DFT results

| compound | space group | system | method | result | expt. |
|---|---|---|---|---|---|
| ordered Cd0.8Zn0.2S0.8Se0.2(11-20) surface | R3m | d_slab = 8.2 Å | sX-LDA | theoretical Eg (direct) 2.345 eV | - |
| ScBiTe3 | R3m | nanosheet, layer count 2 | HSE06+D3 | theoretical Eg (direct) 0.656 eV | - |
| CdHg2Se2Te | Cmc21 | - | sX-LDA | theoretical Eg (direct) 0.299 eV; hole effective mass (harmonic mean over directions) 0.145 m_0 | - |
| Cd2OS(110) surface | I-42d | d_slab = 7.7 Å | HSE06 | theoretical Eg (direct) 2.087 eV | - |
| perite PbBiO2Cl(110) surface | - | d_slab = 15.3 Å | HSEsol | theoretical Eg (direct) 3.213 eV | PbBiO2Cl (Cmcm): optical gap = 2.45 eV (at an unstated temperature, by diffuse reflectance, on a powder) |
| HgGa2Se2 | - | (010) film, about 9 Å thick ({11-20} on the underlying hexagonal axes), with Te for the outermost Se | LDA | theoretical Eg (direct) 0.448 eV | - |
| BaAu2GeTe4(010) surface | I222 | d_slab = 7.9 Å | PBEsol+D3(BJ) | theoretical Eg (direct) 1.361 eV | - |
| wolframite-type scandium orthotantalate | - | - | TASK | theoretical Eg (direct) 5.216 eV | - |